Simulation summary

According to PW91, an ultrathin sheet of CrNbSe₄ has an electron work function of 5.08 eV. According to PBEsol, a (010)-oriented MgCoF₄ surface [Cmmm, No. 65] (9.9 Å slab) has a largest on-site spin moment of 2.640 μ_B. At the WC level, the neutral point defect Seᵢ in ferroselite (iron diselenide) (in the selenium-rich limit, using a cell of 24 atoms) (remark: doubtful: it includes the strain energy of another functional's geometry) shows an E_form of 4.40 eV. At the PBE level, the (010) surface of TiVO4 [Cmmm] (6.6 Å film) shows an ionization potential (IP) of 5.28 eV. According to PBEsol, the neutral point defect Y_Sc (site 2 of 2) in Y₂Sc₃N₅ [C2/m, No. 12] (30-atom host supercell, chemical potentials taken from the elemental phases) has an E_form of 0.54 eV. According to HSE06@PBE, InGaSSe [P3m1] has a calculated minimum direct band gap of 1.227 eV. At the PET-MAD-S 1.6 (machine-learned potential) level, Na₄MgTe₂Cl₂ [I4/mmm, No. 139] shows a ΔHf of -1.42 eV/atom. At the r2SCAN level, the (11-20) surface of SnGeTe2 [R3m] (10.7 Å film) (remark: doubtful: it includes the strain energy of another functional's geometry) shows a surface energy σ of 0.27 J/m2. At the HSEsol level, the (11-20) surface of MgZn3O4 [R3m] (8.1 Å film) shows an ionization potential (IP) of 6.79 eV. According to PBE, a (0001)-oriented α-quartz germanium(IV) oxide surface (9.4 Å slab) has an ionization potential (IP) of 8.06 eV. According to LDA, a neutral V vacancy in VNbO4 [Imm2] (24-atom cell) has a DOS within ~0.4 eV of EF of 0.331 states/eV per atom, a spin polarization P close to the Fermi level of 60.17 %, a cell spin magnetic moment of 2.825 μ_B and a largest on-site spin moment of 0.925 μ_B. At the HSE03 level, the neutral point defect Oᵢ in CsKAg₄Cl₄IBr [Pm, No. 6] (24 atoms/cell) shows a calculated width of the largest electronic gap close to EF of 2.611 eV and a calculated E_LUMO − E_HOMO of 2.611 eV. At the PBEsol level, the neutral point defect V_O (next to 2 Hf and 1 Sn) in HfSnO₄ [Cmmm, No. 65] (+3% biaxial strain in the (001) plane ({001} in the parent tetragonal cell), 24-atom supercell, referenced to the pure elements) shows an E_form of 4.85 eV. According to optB88-vdW, YTiO₃ [R3c, No. 161] (remark: doubtful: the average over energy may be far from the value at the Fermi level itself, and can even change the other way) has a spin polarization P close to the Fermi level of 76.95 %. At the MACE-MPA-0 (machine-learned potential) level, the (010) surface of WMo2Si6 [Immm] (7.8 Å film) shows a surface energy σ of 2.34 J/m2. According to PBE0, Cd substituting for In in MgIn2TiN4 [P-6m2] (1 in 8) (remark: doubtful) has a cell spin magnetic moment of 1 μ_B. According to HSE06@PBE, a (110)-oriented beta-GaAlO₃ surface (11.6 Å slab) has a calculated Eg of 3.72 eV. In experiments on GaAlO3 (alloy, R-3c), the band gap is 6.45 eV (film, XPS energy-loss onset). At the Stillinger-Weber (force field) level, ordered CdS₀.₅Te₀.₅ [P3m1, No. 156] shows a GH of 26.17 GPa, a Hill-averaged Young's modulus of 66.60 GPa, a single-crystal elastic constant C11 of 81.09 GPa, a single-crystal elastic constant C12 of 31.33 GPa, a single-crystal elastic constant C13 of 29.95 GPa and a single-crystal elastic constant C33 of 94.60 GPa. According to PBE0@PBE, a (100)-oriented Cs₃BrI₂ surface [Cmmm, No. 65] (12.6 Å slab) has a calculated minimum direct band gap of 5.045 eV. According to PBEsol, a neutral Ir vacancy in Li2IrIn [F-43m] (32-atom cell) has an average outward displacement of the defect's nearest neighbors of 0.020 Å and a maximum change in position of a host atom of 0.088 Å. According to PBE, GaAl₃B₂AsP₅ [Cm, No. 8] has an average volume per atom of 17.9 A^3/atom. At the SCAN level, ordered Sc₀.₆Al₀.₄N [Immm, No. 71] (remark: doubtful: it includes the strain energy of another functional's geometry) shows a ΔHf of -1.80 eV/atom. According to PBEsol, a (001)-oriented rutile tin(IV) oxide surface (8.0 Å slab) has an ionization potential (IP) of 6.46 eV. In experiments on SnO2 (P42/mnm), the ionisation energy is 7.9 eV. According to PBEsol, a (112̄0)-oriented CdSnPAs surface [R3m, No. 160] (4.2 Å slab) has an EA of 4.19 eV.